First-principles data

When rhombohedral LaBiAl₂O₆ (R32, #155) (+2% (0001) biaxial strain) is calculated with PBEsol, the E(ε) − E(0) is 11.25 meV per atom and the average in-plane normal stress (+ tensile, − compressive) is 8.131 GPa.
We ran PBE+D3(BJ) on rhombohedral ordered Al₀.₅In₀.₅GaS₃ (R3, #146) and found that its hole conductivity effective mass (directional harmonic mean) is 0.621 m₀.
We ran r2SCAN on ZrSiO4 (F-43m) (-1.5% biaxial strain in the (110) plane) (remark: without LO-TO splitting) and found that its top zone-centre optical mode is 1082 cm^-1. As measured, unstrained ZrSiO4 (zircon, tetragonal, I41/amd) has a highest zone-centre phonon of 1008 cm⁻¹ (Raman spectroscopy).
We ran LDA on tetragonal CdSnO₂ (I4mm, #107) and found that its ΔHf is -1.47 eV atom⁻¹.
When a nanosheet of Sb₂SeTe₂ is calculated with HSE06@PBE, the calculated VBM–CBM gap is 1.13 eV.
We ran PBE0@PBE on orthorhombic ordered AlP₀.₈₇₅As₀.₁₂₅ (Pmm2, #25) (uniaxial strain ε = +1% along [010]) and found that its calculated Eg^dir is 2.842 eV.
We ran PBEsol on monoclinic CoAg₂Cu (P2/m, #10) (+0.8% (010) biaxial strain) and found that its longest Co bond length in the first coordination shell is 2.743 angstrom.
We ran PBEsol on C54 titanium disilicide (Fddd, #70) (pressure: 6 GPa) and found that its average volume per atom is 13.3 Å3/atom. When TiSi2 (Fddd) at ambient pressure is measured, the volume is 14.14 Å³/atom (diffraction).
When Al4PAs2Sb (Pmm2) (+1% uniaxial strain along [001]) is calculated with GFN1-xTB (tight binding), the E(ε) − E(0) is 0.368 meV per atom and the applied uniaxial stress (σ > 0 for tension) is 0.531 GPa.
When monoclinic CuGaI₄ (P2/m, #10) (pressure: 6 GPa) is calculated with r2SCAN+D3(BJ), the longest Cu bond length in the first coordination shell is 2.732 angstrom and the volume change is -14.89 %.
We ran r2SCAN+rVV10 on trigonal HfTiVN₃ (P-3m1, #164) (P-3m1 ordering, 0% unlike pairs) (remark: doubtful: it includes the strain energy of another functional's geometry) and found that its total energy with respect to the P3m1-ordered phase is 6.984 meV per atom.
We ran HSE06@PBE on trigonal hafnium oxide (P3₁21, #152) ([11-20], [1-100] shear strain component = +3%) and found that its calculated VBM–CBM gap is 6.02 eV. As measured, unstrained HfO2 (monoclinic, P21/c) has a band gap of 6.0 eV (approximate).
When orthorhombic ErEu₂Si₄ (Cmcm, #63) is calculated with PBE+U, the ΔHf is -0.45 eV atom⁻¹.
We ran PBE+D3(BJ) on perovskite potassium magnesium fluoride (Pm-3m, #221) and found that its G_VRH is 47.41 GPa, its aggregate Young's modulus Y (VRH) is 116.8 GPa, its elastic constant C11 is 136.8 GPa, its elastic constant C12 is 40.51 GPa and its elastic constant C44 is 46.91 GPa. As measured, it has a shear modulus of 47 GPa (cubic perovskite), a C11 of 138 GPa, a C12 of 43.6 GPa and a C44 of 50 GPa (298 K, ultrasonic pulse superposition).
We ran PBE on monoclinic CoNiGeSi (P2₁, #4) (-1.5% (010) biaxial strain) and found that its a-axis lattice constant is 4.507 angstrom, its lattice constant b is 4.629 angstrom, its unit cell dimension c is 4.516 angstrom, its mass density is 7.697 g/cc, its mean distance to the closest neighbouring atom is 2.359 angstrom and its minimum first-shell coordination distance d_min of Si is 2.339 angstrom.
When AgAlO2 (P63/mmc) (+0.5% biaxial strain in the (0001) plane) is calculated with PBEsol, the a-axis lattice constant is 2.896 angstrom, the unit cell dimension c is 12.16 angstrom, the mass density is 6.271 g/cc, the mean distance to the closest neighbouring atom is 1.966 angstrom, the minimum first-shell coordination distance d_min of Ag is 2.087 angstrom and the longest Ag bond length in the first coordination shell is 2.087 angstrom. In experiments on unstrained AgAlO2 (2H, P63/mmc), a = 2.896, c = 12.219 Å (single crystal, X-ray diffraction).
We ran r2SCAN on half-Heusler ZrCoAs and found that its average volume per atom is 16.3 Å3/atom.
We ran LDA on monoclinic ZrTi₂N₃ (C2/m, #12) (+1.2% (010) biaxial strain) and found that its D(E) averaged from about 0.4 eV below to about 0.4 eV above EF is 0.405 states/eV per atom.
We ran HSE06 on tetragonal ordered InP₀.₅Sb₀.₅ (P-4m2, #115) (pressure: 3 GPa) and found that its calculated Eg^dir is 0.380 eV.
When hexagonal Pt₂Ge (P6₃/mmc, #194) is calculated with PET-OMat-S (machine-learned potential), the average volume per atom is 16.0 Å3/atom.
We ran MACE-MPA-0 (machine-learned potential) on EuH2 (Pnma) and found that its average volume per atom is 13.5 Å3/atom. As measured, it has a volume of 14.20 Å³/atom (diffraction).
When hexagonal PdNiP (P-62m, #189) is calculated with LAK, the D(E) averaged from about 0.2 eV below to about 0.2 eV above EF is 0.587 states/eV per atom.
When LuCuSbI (P3m1) is calculated with PET-OMat-S+D3(BJ) (machine-learned potential), the elastic constant C11 is 39.05 GPa, the elastic constant C12 is 36.39 GPa, the elastic constant C13 is 27.37 GPa, the elastic constant C33 is 46.96 GPa and the elastic constant C44 is -7.64 GPa.
We ran PBE on orthorhombic Si₂GeO₆ (C222, #21) (+1% (001) biaxial strain) and found that its E(ε) − E(0) is 0.939 meV per atom and its average in-plane normal stress (+ tensile, − compressive) is 1.165 GPa.
We ran PBEsol on CaFeSi2O6 (C2/c) (+1% biaxial strain in the (100) plane) and found that its longest O bond length in the first coordination shell is 1.695 angstrom and its εzz (z normal to the (100) plane) is -0.732 %.
When monoclinic LaScTiBiO₆ (Pm, #6) (pressure: 4 GPa) is calculated with PBEsol, the longest O bond length in the first coordination shell is 2.201 angstrom and the volume change is -3.414 %.
We ran PBE+U on layered Li₂MnO₃ (C2/m, #12) (remark: doubtful) and found that its hole conductivity effective mass (directional harmonic mean) is 1.987 m₀.
We ran PBEsol+U on tetragonal KLaTi₂O₆ (I-42m, #121) (uniaxial strain ε = +2% along [001]) and found that its average volume per atom is 12.0 Å3/atom.
When CdI2-type tin diselenide (+2% biaxial strain in (0001), no Poisson relaxation) is calculated with PBE+D3(BJ), the lowest zone-center optical phonon frequency (negative if imaginary) is 121.9 cm^-1.
We ran HSE06@PBE on Ruddlesden-Popper barium orthoplumbate (I4/mmm, #139) and found that its calculated VBM–CBM gap is 2.26 eV. Measurements on Ba2PbO4 (I4/mmm) find a band gap of 1.45 eV (powder, diffuse reflectance).
We ran GFN1-xTB (tight binding) on orthorhombic Si₃GeSn₂ (Imm2, #44) (uniaxial strain ε = +2% along [010]) and found that its E(ε) − E(0) is 2.299 meV per atom and its applied uniaxial stress (σ > 0 for tension) is 1.426 GPa.
We ran PBEsol on ZrTiO4 (P-3m1) and found that its mass density is 2.075 g/cc, its a-axis lattice constant is 6.107 angstrom, its unit cell dimension c is 20.13 angstrom and its average nearest-neighbor distance at the 4-coordinate Zr site is 1.937 angstrom. When ZrTiO4 (orthorhombic, Pbcn) is measured, the density is 5.15 g/cm³ (theoretical density from unit cell).